[GFN1-xTB (tight binding)] ordered W0.5Mo0.5SSe (P-6m2) (remark: doubtful: it relaxed to a cell whose proportions differ from the given one's by over 8%): volume = 18.2 Å³/atom
[PBEsol+D3(BJ)] MgZnAsCl, atomically thin sheet (remark: doubtful): ionization potential = 5.06 eV
[PBE] alpha-MoSi2 (I4/mmm), +2% biaxial strain in the (110) plane: lattice constant a = 3.237 Å, lattice constant c = 8.028 Å, density = 6.007 g/cm³, mean distance to the nearest neighbour = 2.615 Å, shortest distance from Si to its first shell of neighbours = 2.615 Å, longest distance from Si to its first shell of neighbours = 2.697 Å [measured: unstrained MoSi2 (I4/mmm): density 6.1 g/cm³; unstrained MoSi2 (α, tetragonal, I4/mmm): a = 3.206, c = 7.845 Å]
[PET-OMat-S (machine-learned potential)] B1 burnt lime, under an applied pressure of 3 GPa: volume = 13.8 Å³/atom [measured: CaO (Fm-3m) at ambient pressure: volume 13.97 Å³/atom (293 K, diffraction)]
[rVV10] GeGa2Te4 (R3m): formation energy = -0.15 eV/atom
[PBE] CoCuSnBi (P3m1): formation energy = 0.08 eV/atom
[PET-MAD-S 1.6 (machine-learned potential)] YScN2 (P3m1), +1% isotropic strain within the (0001) plane: energy relative to the unstrained cell = 3.036 meV/atom, mean in-plane stress, positive in tension = 3.686 GPa
[PBEsol] Ti2NbVO8 (Cm): shortest distance from Ti to its first shell of neighbours = 1.836 Å, longest distance from Ti to its first shell of neighbours = 2.159 Å